Calculated properties

| crystal | space group | system | theory | calculated energy gap [eV] | expt. |
|---|---|---|---|---|---|
| Ta₂MoCo (110) surface | Fm3̄m | 4.4 Å film | PBE | 0.00 | - |
| Mo2S3Se | C2/m | sheet, 2 layers | HSE06@PBE | 1.76 | Mo2S3Se (alloy, P63/mmc): optical gap = 1.79 eV (1 layer, photoluminescence) |
| Nb2WRuN3 | Imm2 | - | PBEsol | 0.00 | - |
| SrCaPCl (110) surface | P4/mmm | 12.1 Å film | HSE06 | 1.51 | - |